Simulation summary

Compound; Symmetry; System; observed; Functional; Remark; Result
ordered Sc0.5In0.5N(10-10) surface; R-3m; d_slab = 4.7 Å; -; LDA; -; work function φ 3.7 eV
WC-type NbN; -; -; -; SCAN; -; DOS within ~0.4 eV of EF 0.099 states/eV per atom
δ′-Ti2N; -; neutral interstitial hydrogen (H(i)), 30 atoms per supercell; -; PBE; -; largest host-atom relaxation distance 0.023 Å
In3P2As; I-4m2; -; -; PBEsol; -; "C33 90.45 GPa; C44 40.69 GPa; ν (Hill average) 0.294; HV (empirical estimate) 4.634 GPa; isotropic aggregate VP 4.543 km/s; transverse wave speed cT in a polycrystalline solid 2.455 km/s"
ordered Mg0.4Zn0.6Te(010) surface; R3m; d_slab = 4.4 Å; -; r2SCAN+D4; -; calculated bandgap 3.2 eV
WVSe4; P-6m2; -; -; PBE+D3(BJ); -; "DOS within ~0.4 eV of EF 0.292 states/eV per atom; spin polarisation near the Fermi level -19.88 %; largest on-site spin moment 0.838 μ_B"
MgCd4ZnSe6; Pm; neutral selenium vacancy defect (Vac(Se)) (site 2 of 6), 24 atoms per supercell; -; LDA; -; "calculated largest gap near EF 1.306 eV; calculated energy of the lowest unoccupied state relative to the highest occupied state 1.306 eV"
ordered Si0.5Ge0.5; Imm2; tin substituting for germanium (Sn(Ge)), site fraction 1/16; -; PBE; -; substitution energy E_sub 0.3 eV
BiSbSeTe2; -; neutral tellurium vacancy defect (Vac(Te)) (site 4 of 4) in a sheet, 20 atoms per supercell; -; PBEsol; doubtful; EA 4.5 eV
Sc2Al; P63/mmc; (10-10) surface, 4.2 Å film; -; r2SCAN; -; surface energy γ 1.5 J/m^2
2H-WSe2; P6_3/mmc; neutral selenium vacancy defect (Vac(Se)), 24 atoms per supercell; undoped WSe2 (2H, P63/mmc): band gap = 1.3 eV (time-resolved ARPES); HSE06; -; "calculated largest gap near EF 1.038 eV; calculated energy of the lowest unoccupied state relative to the highest occupied state 1.038 eV"
TiMo2ReS8; Pmm2; phosphorus substituting for sulfur (P(S)) (next to 2 Mo and 1 Ti), site fraction 1/16; -; optB88-vdW; -; DOS within ~0.4 eV of EF 0.467 states/eV per atom
ordered W0.5Mo0.5O2; Cm; -; -; PBE+D3(BJ); doubtful; me* 0.65 m₀
RhPtO4(010) surface; Cmmm; d_slab = 6.5 Å; -; PBE; -; DOS within ~0.2 eV of EF 0.699 states/eV per atom
ScYN2; P3m1; cadmium substituting for scandium (Cd(Sc)) (site 2 of 3), site fraction 1/9; -; PBE; -; substitution energy E_sub 5.8 eV
Al2GaB3N3P3; P31m; -; -; revPBE; -; E_f -0.5 eV per atom
Cs2SnCl6; Fm-3m; neutral tin vacancy defect (Vac(Sn)), 36 atoms per supercell; -; LDA; -; "average nearest-neighbor outward relaxation at the defect site -0.229 Å; largest host-atom relaxation distance 1.178 Å"
Cu; Fm-3m; (111) surface, 4.2 Å film; -; PW91; -; DOS within ~0.2 eV of EF 0.351 states/eV per atom
NbIrSi(001) surface; Pnma; d_slab = 3.6 Å; -; revPBE; doubtful: it includes the strain energy of another functional's geometry; surface energy γ 2.5 J/m^2
GeSi2; P3m1; -; -; PBE; -; "calculated largest gap near EF 0.570 eV; calculated energy of the lowest unoccupied state relative to the highest occupied state 0.570 eV"
ordered Be5Hf0.5Zr0.5; P6/mmm; neutral beryllium vacancy defect (Vac(Be)) (site 3 of 3), 36 atoms per supercell; -; r2SCAN; -; "average nearest-neighbor outward relaxation at the defect site 0.014 Å; largest host-atom relaxation distance 0.065 Å"
CoNi3Si8; Pm-3m; iron substituting for nickel (Fe(Ni)), site fraction 1/12; -; PBEsol; doubtful; DOS within ~0.4 eV of EF 0.167 states/eV per atom
scheelite SrWO4; I41/a; neutral W vacancy, 24-atom cell; -; PBEsol; -; "total spin moment per cell 6 μ_B; largest on-site spin moment 1.267 μ_B"
Mg5ZnO6; P31m; neutral Mg vacancy (site 2 of 2), 36-atom cell; -; PBE; -; "total spin moment per cell 2 μ_B; largest on-site spin moment 0.215 μ_B"